First-principles data

crystal  space group  case  theory  remark  result  lab value
tetragonal CGeSi2  P-4m2, no. 115  As-on-Ge substitution (As_Ge), substituted fraction x = 1/8  PBEsol  -  unit cell dimension a 3.447 Å; c-axis lattice parameter 5.034 Å; avg. dopant–NN distance (4 neighbors) 2.337 Å; atomic volume change ΔΩ/Ω_0 0.231 %  -
monoclinic HfSe2Te2Zr  P2/m, no. 10  -  PET-OMAD-S (machine-learned potential)  doubtful: it includes the strain energy of another functional's geometry  ΔH_f -1.08 eV/atom  -
orthorhombic carbon (C)  Fmmm, no. 69  two-dimensional crystal, N = 5 layers  rVV10  -  WF 4.33 eV  C (P63/mmc): work function = 4.8 eV (film, 7 layers, Kelvin probe force microscopy in ultra-high vacuum)
monoclinic O6Si2SnZn  C2/c, no. 15  (001)-oriented surface, d_slab = 10.2 Å  PBEsol  -  VBM depth below vacuum 6.18 eV  -
orthorhombic Ga5P4Sb  Imm2, no. 44  -  MACE-MPA-0 (machine-learned potential)  -  ΔH_f -0.35 eV/atom  -
niningerite (magnesium sulphide)  -  -  PBEsol  -  static k value 14.6  static permittivity = 11 (rock salt)
orthorhombic Al2As2In2PSb  Cmmm, no. 65  -  PBEsol  -  atomic volume 21.1 A^3/atom  -
Ga3P3H2  R3m  sheet, 1 layer  LDA  -  energy of cleavage 0.28 J m-2  -
tungsten sulfide selenide (WSeS)  -  two-dimensional crystal  PBE  doubtful: it includes the strain energy of another functional's geometry  E_mix (reference: WSe2 and WS2 sheets of the same type) -1.422 meV atom⁻¹  -
CuZr2Sb3  P-4m2  -  LDA  -  DOS near E_F (about ±0.4 eV) 0.574 states/eV per atom  -
Ag2S  P43212  (100) surface, 4.5 Å film  PBEsol  -  surface energy γ 0.44 J m-2  -
rhombohedral BiNaO6SnTi  R3, no. 146  -  PBEsol  -  static k value 46.2  -
hexagonal MoS8W3  P-6m2, no. 187  -  PBE+D3(BJ)  -  unit cell dimension a 3.152 Å; c-axis lattice parameter 24.23 Å  -
rhombohedral Al2SSe  R3m, no. 160  -  optB88-vdW  doubtful: it includes the strain energy of another functional's geometry  ΔH_f -1.00 eV/atom  -
carborundum (SiC)  -  two-dimensional crystal  PBEsol  -  E_vac − E_CBM 2.62 eV  -
NbP  P-6m2  (11-20) surface, 6.6 Å film  r2SCAN  -  WF 4.03 eV  -
Pd  Fm-3m  (111) surface, 4.5 Å film  PBE  -  surface energy γ 1.34 J m-2  Pd (fcc, Fm-3m): mean surface energy = 2.1 J/m²
monoclinic HfN6Ti3Zr2  C2/m, no. 12  (100)-oriented surface, d_slab = 9.3 Å  PBEsol  -  WF 2.76 eV  -
vacancy-ordered double perovskite cesium hexachlorohafnate  -  (111)-oriented surface, d_slab = 11.9 Å  PBE  doubtful: it includes the strain energy of another functional's geometry  surface energy γ 0.04 J m-2  -
Hf2CN  P2/m  H substituting for N (site 1 of 2), 1 in 6  r2SCAN  -  substitution energy E_sub 3.40 eV  -
hexagonal NbSc  P-6m2, no. 187  (11-20)-oriented surface, d_slab = 9.2 Å  PBE  -  WF 3.10 eV  -
rhombohedral As4Ga5Sb  R3m, no. 160  -  PBE  -  elastic constant C44 32.92 GPa  -
SSb2SeTe  -  neutral missing Se atom (v_Se) in a sheet, supercell size: 35 atoms, reference: pure elements  PBEsol  -  formation energy E_f 1.83 eV  -
Li3AlH6  R-3  Hg substituting for Al (site 2 of 2), 1 in 4  mBJ  -  M_tot per cell 1 Bohr magnetons; highest spin moment of any atom 0.104 Bohr magnetons  -
CdAs  Pbca  -  HSE06@PBE  doubtful: the step to a band edge, which was taken from another method's bands, may not hold here  computed minimum direct energy gap 0.782 eV  -
SrZn2Sb2  P-3m1  (11-20) surface, 9.0 Å film  PBEsol  -  VBM depth below vacuum 3.79 eV  -
RhCo  P-6m2  (11-20) surface, 6.6 Å film  PBE  -  surface energy γ 2.29 J m-2  -
hafnium dioxide (HfO2)  -  thin (010)-oriented layer, film thickness ~8 Å  HSE06@PBE  -  computed minimum direct energy gap 3.348 eV  -
trigonal C3NbTa2  P-3m1, no. 164  -  r2SCAN  -  unit cell dimension a 3.163 Å; c-axis lattice parameter 7.746 Å  -
Ag3Zn  -  thin (111)-oriented layer, film thickness ~9 Å  WC  -  WF 4.69 eV  -
cubic ruthenium metal (Ru)  Fm-3m, no. 225  (111)-oriented surface, d_slab = 8.7 Å  PBE  -  surface energy γ 2.43 J m-2  -
hexagonal B4MoNb  P6/mmm, no. 191  Ta-on-Nb substitution (Ta_Nb), substituted fraction x = 1/4  r2SCAN  -  DOS near E_F (about ±0.4 eV) 0.357 states/eV per atom  -